DFT results

LDA+U predicts that AlNbO4 in F-43m has a theoretical energy gap of 4.98 eV.
MS-B86bl gives Ni2CuAl in P4/mmm a theoretical energy gap of 0.00 eV.
HISS predicts that Hg1 O6 Pd3 in Cmmm, #65 has a theoretical energy gap of 1.75 eV.
HSE06 predicts that Ni1 Si2 Y1 Zn1 in I$\bar{4}$m2, #119 has a theoretical energy gap of 0.00 eV.
GW (G0W0@HSE06) gives Mg1 O6 V2 in C2/m, #12 (uniaxially strained by -1.2% along [100]) (remark: doubtful: a label or description may not fit the structure that was computed) a theoretical energy gap of 5.25 eV.
HSE06 gives Be1 S5 Zn4 in R3m, #160 a theoretical energy gap of 3.74 eV.
AM05 gives Cu1 Hf1 Ni1 Si2 in I$\bar{4}$m2, #119 a theoretical energy gap of 0.00 eV.
HSE06 predicts that As1 Na3 Sb2 Sr3 in P$\bar{6}$2m, #189 has a theoretical energy gap of 1.61 eV.
HISS+SOC gives Ge2 Pd3 Pt1 Si2 in Amm2, #38 (lattice parameters set to PtNi$_{3}$Ge$_{2}$Si$_{2}$ values) a theoretical energy gap of 0.00 eV.
PBEsol gives Ba1 Ga2 In2 in I4/mmm, #139 (ε$_{biax}$ = +2.4% in the (110) plane) a theoretical energy gap of 0.00 eV.
HSE06 predicts that Cs1 K1 Li1 Sb1 in R3m, #160 has a theoretical energy gap of 0.65 eV.
r2SCAN0 gives B20 RuGe in P213 (remark: doubtful) a theoretical energy gap of 1.37 eV. As measured, it has a band gap of 0.15 eV (B20 cubic, ceramic, electrical resistivity).
HSE06 predicts that PdSiSO2 in Pmma (at 4 GPa) (remark: doubtful) has a theoretical energy gap of 1.25 eV.
r2SCAN predicts that CuAl2-type Ta$_{2}$Ni (ε$_{biax}$ = -1.5% in the (001) plane) has a theoretical energy gap of 0.00 eV. In the lab, unstrained Ta2Ni (C16, I4/mcm) shows a band gap of 0 eV (a metal, no gap).
r2SCAN+D3(BJ) predicts that NbOClBr2 in C2 (-1.6% uniaxial strain along [100]) has a theoretical energy gap of 2.34 eV.
r2SCAN gives Al3 Ta1 in P4/mmm, #123 a theoretical energy gap of 0.00 eV. Experimentally, Al3 Ta1 (I4/mmm) has a band gap of 0 eV (metallic, no gap).
LDA predicts that TiPdSi in P-6m2 has a theoretical energy gap of 0.00 eV.
HSE06 predicts that cubic Li$_{3}$Sb has a theoretical energy gap of 1.21 eV. Measurements on it find a band gap of 1.25 eV (β).
r2SCAN gives Co1 Na2 O4 Sn1 in P2/m, #10 a theoretical energy gap of 1.18 eV.
HSE06 predicts that ordered AlAs$_{0.2}$Sb$_{0.8}$ in Imm2, #44 has a theoretical energy gap of 1.59 eV.
PBEsol+D3 gives Bi1 Cs1 K1 Rb1 in F$\bar{4}$3m, #216 (lattice parameters set to CsRbKSb values) a theoretical energy gap of 0.72 eV.
DD-RSH-CAM predicts that ordered Mg$_{0.25}$Cd$_{0.25}$Zn$_{0.5}$O in Amm2, #38 has a theoretical energy gap of 3.69 eV.
HSE06 predicts that Al2 Au2 Nb1 V1 in C2/m, #12 has a theoretical energy gap of 0.00 eV.
HISS predicts that Ni2 Ti3 W1 in P4/mmm, #123 has a theoretical energy gap of 0.00 eV.
HSE06 predicts that ordered KLiSe$_{0.5}$Te$_{0.5}$ in P4mm, #99 (uniaxially strained by +2.4% along [110]) has a theoretical energy gap of 3.21 eV.
HSE06 gives Pb1 Ti3 in Cmcm, #63 a theoretical energy gap of 0.00 eV.
HSE06 gives CoPd3Ni8 in C2/m a theoretical energy gap of 0.00 eV.
HSE06 predicts that As1 Cu1 F1 Sr1 in P4/nmm, #129 (under +1.12% shear between [100] and [001]) has a theoretical energy gap of 0.00 eV.
HSE06 gives Cu1 Lu1 Pd1 Sn1 in F$\bar{4}$3m, #216 a theoretical energy gap of 0.00 eV.
TPSS gives Al5N4P in Imm2 a theoretical energy gap of 0.00 eV.
HISS gives Al3 Ni1 Ti2 in R$\bar{3}$m, #166 (lattice parameters set to Ti$_{2}$PdAl$_{3}$ values) a theoretical energy gap of 0.00 eV.
LDA gives Li2SOH2 in Pmn21 a theoretical energy gap of 3.09 eV.